tetragonal Hf4NiAl (space group P4/mcc) / PET-OMat-S (machine-learned potential) (remark: without LO-TO splitting) / highest zone-center phonon 430 cm-1
monoclinic IrPtGe2 (010) surface (space group P21/m), slab thickness = 7.4 Å / BLYP / computed band gap 0.00 eV
NpSn3 (space group P4/mmm), Ca substituting for Np, 1 in 8 / SOGGA11 / density of states within about 0.4 eV of the Fermi level 1.535 states/eV per atom / spin polarisation near the Fermi level 11.27 % / net spin moment of the cell 4.033 μB / largest spin moment on one atom 3.698 μB
rhombohedral AgCl (11-20) surface (space group R3m), slab thickness = 8.4 Å / HSE06 hybrid DFT / computed band gap 3.07 eV [observed: bulk AgCl (phase not stated): band gap = 3.25 eV (indirect, T up to about 10 K)]
Mg2NiAg (space group Fm-3m), (110) surface, 4.5 Å film / r2SCAN meta-GGA / work function 3.60 eV
Ti2RuAl3 (space group P63/mmc), neutral Al vacancy, 36-atom cell / r2SCAN meta-GGA / density of states within about 0.4 eV of the Fermi level 0.844 states/eV per atom
monoclinic VSnS2Se2 (space group P2/m), 2D slab, number of layers: 2 / r²SCAN+D3(BJ) / cleavage energy 0.35 J/m2
cubic Sc4Ir7Ge6 (space group Im-3m), Ti_Sc center, 1 out of 8 / r²SCAN-L / density of states within about 0.4 eV of the Fermi level 0.421 states/eV per atom
α-UO3 (space group P-3m1) / DFT (PBEsol) / volume 12.6 Å³/atom [observed: UO3 (Pm-3m): volume = 18.06 Å³/atom (diffraction)]
rhombohedral RbAlC2O6 (space group R-3), Co_Al center, 1 out of 4 / r2SCAN meta-GGA / lattice constant a 4.752 Å / lattice constant c 18.96 Å / mean distance from the doped site to its 6 nearest neighbours 1.982 Å / change in volume per atom 1.450 %
orthorhombic HfCoSi (space group Pnma), Nb_Hf center, 1 out of 8 / DFT (PBEsol) / density of states within about 0.4 eV of the Fermi level 0.671 states/eV per atom
rhombohedral FeRu2B3 (space group R32) / SCAN+rVV10 / density of states within about 0.4 eV of the Fermi level 0.318 states/eV per atom / energy of mixing from RuB and FeB in the P-6m2 structure 40.42 meV/atom
tetragonal LiAgMoO4 (space group I-4) / PET-MAD-S 1.6 (machine-learned potential) / elastic constant C44 11.34 GPa / Poisson's ratio (Hill average) 0.387 / longitudinal speed of sound in a polycrystal 3.712 km/s / transverse speed of sound in a polycrystal 1.593 km/s / elastic Debye temperature 213.2 K
Ta5Mo4 (space group I4/mmm) / MACE-MPA-0 (machine-learned potential) / formation energy -0.16 eV/atom
trigonal Ca3Ni2Zn2Sb4 (space group P-3m1), Al_Zn center, 1 out of 6 / r2SCAN meta-GGA / substitution energy -0.20 eV
tetragonal Rb2MgCl2Br2 (space group I4/mmm), neutral V_Mg center, 35-atom supercell / DFT (PBEsol) / net spin moment of the cell 2 μB / largest spin moment on one atom 0.263 μB